{"formula": "AsBa₂Cl", "sg": "R3̄m", "case": "on the lattice of Ba2PCl", "xc": "LDA", "theoretical smallest direct gap [eV]": 0.687}
{"formula": "Li2PbF6", "sg": "P-31m", "xc": "vdW-DF2", "theoretical smallest direct gap [eV]": 2.515}
{"formula": "Sb₂TeZn", "sg": "R3m", "xc": "HSE06+D3(BJ)", "theoretical smallest direct gap [eV]": 0.635, "hole mass (harmonic mean over directions) [m_e]": 0.252}
{"formula": "SrLa2S2F4", "sg": "I4/mmm", "case": "+1% biaxial strain in the (001) plane", "xc": "GW (G0W0 from HSE06)", "theoretical smallest direct gap [eV]": 3.715}
{"formula": "AlBrS", "sg": "Pmn2₁", "xc": "HISS", "theoretical smallest direct gap [eV]": 4.293}
{"formula": "AlAs₃In₃P", "sg": "R3m", "case": "+1.5% uniaxial strain along [1-100]", "xc": "LDA", "remark": "doubtful: the gap is so narrow that the bands may be crossed or inverted", "theoretical smallest direct gap [eV]": 0.096}
{"formula": "Ba2Mg2As2O", "sg": "I4/mmm", "xc": "HSE06", "theoretical smallest direct gap [eV]": 1.038}
{"formula": "AsF₅Na₂", "sg": "I4mm", "xc": "QSGW", "theoretical smallest direct gap [eV]": 10.02}
{"formula": "AgBiBr₆Cs₂ double perovskite", "case": "at 4 GPa", "experimental value": "AgBiBr6Cs2 (Fm-3m): smallest direct gap = 2.5 eV (film, optical absorption)", "xc": "HSE06", "theoretical smallest direct gap [eV]": 3.247}
{"formula": "FN₃Sr", "sg": "P2₁/m", "xc": "BEEF-vdW", "theoretical smallest direct gap [eV]": 4.705}
{"formula": "In₂O₆SnSr", "sg": "R3", "xc": "HISS", "theoretical smallest direct gap [eV]": 4.050}
{"formula": "BeS₃SeZn₃", "sg": "R3m", "xc": "RS-DDH", "theoretical smallest direct gap [eV]": 3.221}
{"formula": "CsAgOsO4", "sg": "I-4", "case": "on the lattice of CsNaOsO4", "xc": "DD-RSH-CAM", "theoretical smallest direct gap [eV]": 3.756}
{"formula": "S₃Sc₂", "sg": "Pnma", "experimental value": "S3Sc2 (Fddd): band gap = 2.8 eV", "xc": "r²SCAN", "theoretical smallest direct gap [eV]": 0.529}
{"formula": "ordered Mg₀.₅Zn₀.₅O", "sg": "P3m1", "case": "+3% uniaxial strain along [0001]", "experimental value": "Mg0.5Zn0.5O (alloy, P63mc): band gap = 4.5 eV (film)", "xc": "HSE06", "theoretical smallest direct gap [eV]": 3.428}
{"formula": "MgZn2S3", "sg": "P31m", "xc": "HSE06", "theoretical smallest direct gap [eV]": 3.649}
{"formula": "HfMoS₄", "sg": "Pm", "xc": "HISS+SOC", "remark": "doubtful", "theoretical smallest direct gap [eV]": 0.574}
{"formula": "Cu₂GaInSe₄", "sg": "I4̄", "case": "-1% uniaxial strain along [110]", "xc": "HSE06", "theoretical smallest direct gap [eV]": 1.069}
{"formula": "PbRaSe₂", "sg": "R3̄m", "xc": "SOGGA", "theoretical smallest direct gap [eV]": 1.427}
{"formula": "Al₂As₃In₂P", "sg": "R3m", "case": "+2.25% shear strain between [1-100] and [11-20]", "xc": "TASK", "theoretical smallest direct gap [eV]": 1.864}
{"formula": "AlAsO4", "sg": "I-4", "case": "on the lattice of AlPO4", "xc": "WC", "theoretical smallest direct gap [eV]": 4.857}
{"formula": "Al₂GaInN₄", "sg": "C2/m", "case": "at 5 GPa", "xc": "DD-RSH-CAM", "theoretical smallest direct gap [eV]": 4.077}
{"formula": "BrCl", "sg": "Cmcm", "xc": "HSE06+D3", "theoretical smallest direct gap [eV]": 3.326}
{"formula": "MgZnTe2", "sg": "R3m", "case": "+0.75% biaxial strain in the (0001) plane", "xc": "r²SCAN", "theoretical smallest direct gap [eV]": 1.801}